First-principles data

Zr2Ta5NbO12 (P1) was studied in r2SCAN+D3(BJ)-ATM (remark: doubtful: it includes the strain energy of another functional's geometry), where its energy of mixing from ZrNb3O6 and ZrTa3O6 in the R-3 structure equals -1.781 meV/atom.
HfW2C2 (#166) was studied in PET-MAD-S 1.6 (machine-learned potential), where its volume equals 12.3 Å³/atom.
BaAu2Sn2 (P21/m) was studied in DFT-PBEsol, where its lowest optical phonon at the zone centre (negative if imaginary) equals 29.31 cm⁻¹.
Be3MgTe4 (#215) was studied in hybrid DFT (HSE06), where its density equals 4.656 g/cm³, its mean distance to the nearest neighbour equals 2.511 Å, its lattice constant a equals 5.852 Å and its mean distance from the Mg site to its 4 nearest neighbours equals 2.696 Å.
Within AFQMC, MgBeC4 (#65) is found to have a cohesive energy of 5.391 eV/atom.
Within DFT-PBEsol, Be2Zn2S3Se (Pm) is found to have a mean electron effective mass of 0.53 m_e.
zinc-blende boron monophosphide ((110) plane strained biaxially by -3%, remaining dimensions unchanged) was studied in hybrid DFT (HSE06), where its theoretical smallest direct gap equals 4.128 eV. Experiment gives BP (F-43m) a smallest direct gap of 4.25 eV (film, photo- and electroreflectance).
In2AlNSb2 (P3m1) was studied in DFT-PBEsol (remark: without LO-TO splitting), where its highest zone-center phonon frequency equals 667 cm-1.
Within DFT-PBEsol, BaNiO3 (barium nickel trioxide) (#186) ((0001) plane strained biaxially by +2%, remaining dimensions unchanged) (remark: doubtful) is found to have a mean electronic relative permittivity of 6.160 and a long-wavelength refractive index (mean over directions) of 2.482.
LaRh2B2P (#139) was studied in DFT (LDA), where its density of states within about 0.2 eV of the Fermi level equals 0.113 states/eV per atom.
Within hybrid DFT (HSE06), In2AlGa3Sb6 (#1) is found to have a mean electron effective mass of 0.04 m_e.
Within vdW-DF3-opt2, TiNbC2 (#160) is found to have a volume of 10.9 Å³/atom.
NiRhCo8 (P4/m) was studied in BLYP, where its volume equals 11.8 Å³/atom.
Mg2Sn2Se3Te (#8) (same cell size and shape as Mg2Pb2Se3Te) was studied in MS0, where its theoretical smallest direct gap equals 0.892 eV.
CaAgI2Br (C2) was studied in DFT-PBEsol, where its bulk modulus equals 26 GPa.
Within DFT (r2SCAN), hcp Pb (P63/mmc) (started as hcp) is found to have a lowest optical phonon at the zone centre (negative if imaginary) of 19.43 cm⁻¹.
Within optB88-vdW, PbO (P63/mmc) (on the lattice of BaO) (remark: doubtful: the result may have an error that comes from the set-up or the analysis; without LO-TO splitting) is found to have a highest zone-center phonon frequency of 327 cm-1.
Y2S2Se (Immm) (+6.75% shear strain between [010] and [100]) was studied in GW (G0W0@PBEsol), where its theoretical band gap equals 2.79 eV.
OsSbS (#14) was studied in r2SCANh, where its theoretical smallest direct gap equals 1.995 eV. As measured, OsSbS (P21/c) has a band gap of 1.2 eV (thermal gap, from data above 700 K, resistivity vs temperature).
Within DFT (r2SCAN), Mg2C (magnesium methanide) (#225) is found to have a volume of 13.3 Å³/atom.
Within DFT-PBEsol, Li2O (Fm-3m) (+0.8% uniaxial strain along [110]) (remark: without LO-TO splitting) is found to have a highest zone-center phonon frequency of 538 cm-1. Experiment gives unstrained Li2O (antifluorite, Fm-3m) a highest zone-centre phonon of 520 cm⁻¹ (powder, Raman spectroscopy).
Within hybrid DFT (HSE06), Mn2HgSeTe2 (Cm) (remark: not the ground state) is found to have a lowest optical phonon at the zone centre (negative if imaginary) of 33.49 cm⁻¹.
Within DFT (r2SCAN), Sb4GaNAs4 (#82) is found to have a volume of 24.7 Å³/atom.
LaPtGe (#109) was studied in hybrid DFT (HSE06), where its theoretical band gap equals 0.00 eV. Measurements on LaPtGe (I41md) find a band gap of 0 eV (a metal, no gap).